Q: What does PET-OMAD-S (machine-learned potential) give for tungsten(VI) sulfide (P6/mmm)?
A: The average volume per atom is 27.0 Å³/atom.

Task: estimate the PET-OMAD-S (machine-learned potential) result for Hf3TiAl2C2 (P-3m1) (+0.75% biaxial strain in the (0001) plane).
Answer: average volume per atom 15.8 Å³/atom

Task: estimate the DFT (LDA) result for Co3NiSi8 (Cmmm).
Answer: average volume per atom 12.4 Å³/atom

Q: What does MACE-MPA-0 (machine-learned potential) give for ordered Cd₀.₅Zn₀.₅O (P6̄m2)?
A: The average volume per atom is 14.2 Å³/atom.

Task: estimate the DFT-PBE result for ZrWTe₈ (P422).
Answer: average volume per atom 30.7 Å³/atom

Q: What does WC give for Cs2AuBiBr6 (P4/mmm)?
A: The average volume per atom is 36.3 Å³/atom.

Task: estimate the DFT-PBE result for Cd3SSe2 (Immm).
Answer: average volume per atom 22.6 Å³/atom

Experimentally, HfGeO4 (I41/a) has a volume of 10.34 Å³/atom (diffraction).
Q: What does MACE-MPA-0 (machine-learned potential) give for hafnium germanate (P4/mmm)?
A: The average volume per atom is 10.2 Å³/atom.

Q: What does DFT-PBEsol give for GaAl₇As₄Sb₄ (Cm) ((100) plane strained biaxially by +1.5%)?
A: The average volume per atom is 26.5 Å³/atom.

As measured, unstrained TiN (Fm-3m) has a volume of 9.51 Å³/atom (diffraction).
Q: What does DFT-PBEsol give for titanium(III) nitride (P6₃/mmc) (+1% uniaxial deformation along [112̄0])?
A: The average volume per atom is 9.7 Å³/atom.

Experimentally, Be (P63/mmc) has a volume of 8.11 Å³/atom (diffraction).
Q: What does DFT-PBE give for Be (P63/mmc)?
A: The average volume per atom is 8.0 Å³/atom.

Task: estimate the SevenNet-l3i5 (machine-learned potential) result for Fe₄Co₃Pd (Im3̄m).
Answer: average volume per atom 12.5 Å³/atom

Task: estimate the PBE+U result for Pb₂RuMnO₆ (I4/m).
Answer: average volume per atom 12.8 Å³/atom

Experimentally, LiGaS2 (Pna21) has a volume of 19.90 Å³/atom (diffraction).
Q: What does DFT-PBEsol give for lithium gallium disulfide (Pmmm)?
A: The average volume per atom is 21.5 Å³/atom.

As measured, unstrained InN (P63mc) has a volume of 15.39 Å³/atom (diffraction).
Task: estimate the PET-OMat-S (machine-learned potential) result for indium mononitride (F4̄3m) (+2% uniaxial deformation along [111]).
Answer: average volume per atom 16.3 Å³/atom

Q: What does DFT-PBE give for MoSn₂ (P6₄22)?
A: The average volume per atom is 19.9 Å³/atom.

Q: What does r2SCAN+D3(BJ) give for NbWS4 (Cm)?
A: The average volume per atom is 18.5 Å³/atom.

Task: estimate the DFT-PBE result for GeSi2N4 (Pm) (+3% biaxial strain in the (001) plane).
Answer: average volume per atom 11.7 Å³/atom

Task: estimate the DFT (LDA) result for Pt₄Ni₂Ge₃ (Amm2).
Answer: average volume per atom 14.0 Å³/atom

Task: estimate the DFT-PBEsol result for CaRu₂ZrO₆ (R32).
Answer: average volume per atom 10.8 Å³/atom

Q: What does DFT (LDA) give for HfTi₂VO₈ (Cmmm) ((010) plane strained biaxially by -0.8%)?
A: The average volume per atom is 10.3 Å³/atom.

In the lab, unstrained KInTe2 (I4/mcm) shows a volume of 33.53 Å³/atom (diffraction).
Q: What does PET-MAD-S 1.6 (machine-learned potential) give for KInTe2 (I4/mcm) (+1.5% biaxial strain in the (110) plane)?
A: The average volume per atom is 35.8 Å³/atom.

Q: What does PET-MAD-S 1.6+D3(BJ) (machine-learned potential) give for InGa₅SbAs₅ (P3m1) ((0001) plane strained biaxially by -1%)?
A: The average volume per atom is 24.0 Å³/atom.

Task: estimate the PBE+U result for Co₂ZrO₄ (P4₁).
Answer: average volume per atom 12.1 Å³/atom

Task: estimate the PET-OMat-S (machine-learned potential) result for ordered PbSi₀.₅Ge₁.₅ (Cm) (+3.6% uniaxial deformation along [001]).
Answer: average volume per atom 29.7 Å³/atom

Q: What does PET-MAD-S 1.6 (machine-learned potential) give for MoSiC₂ (P6₃mc) (P3m1 ordering, 50% unlike pairs)?
A: The average volume per atom is 11.5 Å³/atom.

Q: What does DFT (LDA) give for SrMgPt6O8 (Pm-3)?
A: The average volume per atom is 11.7 Å³/atom.

Task: estimate the DFT-r2SCAN result for Mg₂Zn₂SeTe₃ (Fmm2).
Answer: average volume per atom 29.3 Å³/atom

Task: estimate the PET-OMAD-S (machine-learned potential) result for MgZn₂O₃ (Imm2) ((001) plane strained biaxially by -1.6%).
Answer: average volume per atom 11.7 Å³/atom

Q: What does DFT-PBE give for Zn₂NBr (Pnma) ((100) plane strained biaxially by -2.4%)?
A: The average volume per atom is 18.3 Å³/atom.

In the lab, unstrained Cu2ZnSnS4 (I-4) shows a volume of 20.02 Å³/atom (293 K, diffraction).
Q: What does DFT-PBE give for kesterite copper zinc tin sulphide (-1.5% uniaxial deformation along [001])?
A: The average volume per atom is 20.6 Å³/atom.

Task: estimate the DFT-PBE result for Ce2Pt2CdPb (Cm) (+4.5% biaxial strain in the (001) plane).
Answer: average volume per atom 26.2 Å³/atom